Simulation summary

When Be5B12 (space group R3m) is calculated with r²SCANh, the calculated band gap is 0.1 eV.

When LiReO₄ (space group P6₄22) is calculated with DFT (PBE), the volume is 21 Å³ per atom. As measured, LiReO4 (P-1) has a volume of 14.47 Å³/atom (diffraction).

We ran r2SCAN meta-GGA on Li₉Ge₂ (space group P1̄) and found that its energy of formation is -0.3 eV per atom.

When Hg₂Au₃Sc₃S₈ (space group R3̄m) is calculated with r²SCAN+rVV10, the net moment is 0.0 μB per atom.

When SrSiF₆ (space group R3̄m) is calculated with r²SCAN0, the calculated band gap is 11.6 eV.

When Gd₄Mg₃Ag₉ (space group Pm3̄m) is calculated with DFT (PBE), the density is 7.92 g/cm³, the cohesive energy is 2.90 eV/atom and the states at Fermi level is 0.75 per eV per atom.

We ran DFT (PBE) on Mn₃CrS₃Cl₃ (space group C2/m) and found that its largest atomic moment is 4.13 μB, its magnetisation is 0.00 T and its lead of parallel spins over the best other order is -55 meV per magnetic atom.

We ran r2SCAN meta-GGA on CaAuAs (space group I4₁md) and found that its calculated band gap is 0.0 eV.

When La₂O₂Te (space group I4/mmm) is calculated with an optimally tuned hybrid (PBE-based), the tuned share of exact exchange at short range is 31.9 % and the spread of the Wannier function that it's tuned on is 3.46 Å².

We ran r2SCAN meta-GGA on TaFeSi (space group Pnma) and found that its largest atomic moment is 2.17 μB, its magnetisation is 0.00 T, its size of the spin polarisation at Fermi level is 0.0 % and its lead of parallel spins over the best other order is -80 meV per magnetic atom.

We ran r2SCAN meta-GGA on Y₂Fe₃Co₁₄ (space group R3̄m) and found that its net moment is 1.6 μB per atom.

When CsSnCl3 (space group P63mc) is calculated with DFT (PBE), the energy of formation is -1.5 eV per atom.

We ran r²SCAN+rVV10 on EuSO4 (space group Cmcm) and found that its volume is 14 Å³ per atom.

We ran r²SCAN+rVV10 on Rb₂LiInI₆ (space group Fm3̄m) and found that its net moment is 0.0 μB per atom.

When CaCoSi (space group P4/nmm) (no spin) is calculated with r2SCAN meta-GGA, the calculated band gap is 0.0 eV.

When K₂CuF₅ (space group P4/mmm) (element: F, temperature: 600, vacancies: 2) is calculated with PET-OMat, by classical dynamics, the activation energy of F's diffusion with 2% of its sites empty, in dynamics under a universal potential is 0.47 eV.